Computed values

D022 TaPd₃ in I4/mmm, tetragonal, external pressure of 5 GPa by PET-OMAD-S (machine-learned potential) => volume 15 Å³/atom; vs measured: TaPd3 (I4/mmm) at ambient pressure: volume = 15.01 Å³/atom (diffraction)
Ag₉Cu in P4/m, tetragonal, -1.5% isotropic strain within the (100) plane by EAM (force field) => volume 17 Å³/atom